crystal	space group	case	method	volume [Å³ per atom]	lab value
BaMoPO6	P312	-	PBEsol	13.5	-
La2Ni2SnSiN2	P4mm	-	PBEsol	16.3	-
Rb2TeSeS4	P1	ε_[001] = +1.2%, uniaxial	HSE06	32.7	-
Mo2VReS8	Imm2	-2.4% biaxial strain in the (010) plane	r2SCAN+D3(BJ)	16.8	-
CdSnSSe	Pmm2	-	r2SCAN+rVV10	24.0	-
In4C2SSe	I-4	-	PET-OMat-S+D3(BJ) (machine-learned potential)	21.4	-
Cd2Pb2SeTe3	Amm2	-	PBEsol	38.2	-
RhNi6Cu	P4/mmm	-	PET-OMat-S (machine-learned potential)	11.4	-
Ba2SnTe3	C2/c	-	PBEsol	39.1	-
MgHg2Zn3Te6	Pmm2	at p = 1 GPa	PET-OMAD-S (machine-learned potential)	30.3	-
Ga2B2N3P	P3m1	-	r2SCAN+rVV10	12.2	-
TaTiCo6	Pmm2	-1% biaxial strain in the (001) plane	PBEsol	11.4	-
Zr6In2N	P4/mmm	-	PBEsol	19.5	-
ordered V3Ge0.5Sn0.5	Pm-3	at p = 6 GPa	PET-OMat-S (machine-learned potential)	13.9	-
Ir3Rh3Pt2Al8	Fmm2	Fmm2 configuration, 57% heteroatomic pairs	PBEsol	13.5	-
Mg2Pt2Si3	C2/m	-	r2SCAN	15.9	-
Si2CN4	Aea2	ε_[010] = -0.5%, uniaxial	SevenNet-l3i5 (machine-learned potential)	13.4	-
Li2PtCl6	Fm-3m	-	SevenNet-0+D3(BJ) (machine-learned potential)	22.4	-
Sn8Si7C	R3m	at p = 4 GPa	PBEsol	24.1	-
Fe3As	P63/mmc	parallel magnetic moments	PBEsol	11.5	-
ordered HgSe0.75Te0.25	R3m	under biaxial strain of -1% in the (0001) plane	OFR2	30.2	-
CaSnF6	Fm-3m	-	vdW-DF-C09	19.0	-
Na6Si2O7 (sodium pyrosilicate)	P2/c	-	SevenNet-0 (machine-learned potential)	13.7	-
Mg2HgSSe2	Cmc21	-	r2SCAN	26.0	-
Sr2FeMoSe6	Fm-3m	-	PBEsol	23.7	-
Pb3Ti2O5F4	I4/mmm	-	MACE-MPA-0+D3(BJ) (machine-learned potential)	13.1	-
C8H12N4	P-1	-	r2SCAN+D3(BJ)	9.3	volume 9.86 Å³/atom (183 K, diffraction)
Zr3Co2Cu3	P-62m	-1.5% uniaxial strain along [0001]	PBEsol	15.2	-
HfPt8	I4/mmm	-	GFN1-xTB (tight binding)	18.1	-
KGdTe4	P4/nbm	-	PBEsol	33.3	volume 33.85 Å³/atom (diffraction)
Ga7N2P2As3	R3m	-	PBEsol	18.6	-
Pb3CdSe4	Amm2	at p = 1 GPa	rev-vdW-DF2	26.9	-